Simulation summary

PBEsol predicts that ordered TiSi₀.₇₅Ge₀.₂₅ (Pmmm, No. 47) has a ΔHf of -0.6 eV/atom.
As measured, Ag2CdSnS4 (phase not stated) has a formation enthalpy of -383.3 kJ/mol (298 K). PET-OMat-S+D3(BJ) (machine-learned potential) gives Ag2CdSnS4 (I-42m) a ΔHf of -0.4 eV/atom.
r2SCAN gives Au₄NI (I4̄m2, No. 119) a ΔHf of 0.6 eV/atom.
PBEsol gives V₃NiSi₄ (R3, No. 146) a ρ_calc of 5.382 g cm⁻³, a mean nearest-neighbor separation of 2.376 Å, an a-axis lattice constant of 6.566 Å, a c-axis lattice parameter of 8.029 Å and a V-site bond length averaged over the 13 nearest neighbours of 2.655 Å.
PBEsol gives cubic LaAlO₃ (Pm3̄m, No. 221) (under biaxial strain of +3% in the (111) plane) (remark: without LO-TO splitting) a highest optical phonon frequency at Γ of 640 cm^-1.
PBE predicts that Mg₂PtGa (F4̄3m, No. 216) has an atomic volume of 17 Å³/atom.
As measured, BaMgC2O6 (R-3m) has a = 5.022, c = 16.752 Å (X-ray diffraction). As measured, BaMgC2O6 (norsethite) has a density of 3.838 g/cm³ (298 K, X-ray cell volume). PBEsol predicts that BaMgC₂O₆ (R3̄m, No. 166) has an a-axis lattice constant of 5.029 Å, a c-axis lattice parameter of 16.44 Å, a ρ_calc of 3.896 g cm⁻³ and a mean nearest-neighbor separation of 1.529 Å.
Measurements on TiN (Fm-3m) find a shear modulus of 210 GPa (polycrystal, 298 K), a Young's modulus of 450 GPa (298 K), a C11 of 625 GPa (cubic) and a C12 of 171 GPa (cubic). r2SCAN gives osbornite (TiN) a DOS near EF (about ±0.2 eV) of 0.409 states/eV per atom, a Fermi-surface average of vF of 7.304 10⁵ m/s, a G_Hill of 200.3 GPa, a polycrystalline Young's modulus (Hill) of 490.5 GPa, an elastic constant C11 of 614.9 GPa and an elastic constant C12 of 137.4 GPa.
r2SCAN gives Pt₂Ni₆GeSi₇ (Pm, No. 6) (under biaxial strain of -2% in the (001) plane) an atomic volume of 13 Å³/atom.
MACE-MPA-0 (machine-learned potential) predicts that Mn₃Ag₂Al₅ (P4/mmm, No. 123) has an elastic constant C44 of 40.72 GPa, a νH of 0.332, an aggregate compressional wave velocity VP of 5.353 km s⁻¹, an aggregate shear-wave velocity VS of 2.683 km s⁻¹ and a θD from the mean sound velocity of 366.8 K.
PET-MAD-S 1.6 (machine-learned potential) predicts that Sb₃Se₂S (P3̄m1, No. 164) has a wavenumber of the lowest-lying optical phonon at the Brillouin zone centre (negative if imaginary) of 45.67 cm^-1.
When CoS2 (Pa-3) is measured, the ordered moment is 0.9 μB (pyrite type, for Co, neutron diffraction and NMR). PW91 gives pyrite CoS₂ a DOS near EF (about ±0.4 eV) of 0.527 states/eV per atom, a near-EF spin polarization of 33.73 % and a highest spin moment of any atom of 0.771 Bohr magnetons.